Simulation summary

Q: What does DFT (r2SCAN) give for the (001) surface of Cu16Fe7InSn8Se32 in I-42m?
A: The E_surf is 0.40 J/m².

Task: estimate the r²SCAN+D4 result for ZrNbTe4 in C2/m, no. 12 (remark: the magnetic order is undecided).
Answer: magnetization M 0.06 μB per atom

Task: estimate the DFT (PBEsol) result for Co2AlSi2 in P-3m1, no. 164.
Answer: magnetization M 0.00 μB per atom

Task: estimate the DFT (r2SCAN) result for Zr26SnO54 in R-3m, no. 166.
Answer: magnetization M 0.00 μB per atom

Q: What does hybrid DFT (HSE06) give for TiGeO4 in Cmmm, no. 65?
A: The calculated smallest direct band-gap energy E_g,dir is 2.90 eV.

Task: estimate the r²SCAN+rVV10 result for a (111)-oriented surface of Cu3Au-type ScPt3.
Answer: WF 4.93 eV

Q: What does DFT (r2SCAN) give for Na2ZrTe3 in C2/m, no. 12?
A: The mass density is 4.78 g/cc, the energy relative to competing phases is -46 meV/atom and the E_coh is 3.58 eV per atom.

Task: estimate the r²SCAN+rVV10 result for In16Nb15ReO48 in R3, no. 146 (remark: the magnetic order is undecided).
Answer: largest atomic magnetic moment 1.27 μ_B, magnetisation μ_0M 0.03 T, modulus of the electron spin polarization P(E_F) 5 % and FM stabilisation energy against the most favourable competing order 0.0 meV per magnetic atom

As measured, Co0.75Mn0.25B (alloy, Pnma) has a saturation moment per atom of 0.2646 μB (VSM).
Task: estimate the DFT (r2SCAN) result for MnCo3B4 in Pm, no. 6.
Answer: magnetization M 0.28 μB per atom

Q: What does hybrid DFT (HSE06) give for CaPtO3 in Cmcm, no. 63?
A: The calculated band gap is 3.09 eV.

Measurements on TeSeO4 (P1) find a volume of 15.14 Å³/atom (diffraction).
Task: estimate the r²SCAN+rVV10 result for TeSeO4 in Cc, no. 9.
Answer: average volume per atom 15.2 Å³ per atom

Task: estimate the DFT (r2SCAN) result for Ba24RhMo7O48 in P-1, no. 2.
Answer: mass density 6.22 g/cc, energy relative to competing phases -1 meV/atom and E_coh 5.61 eV per atom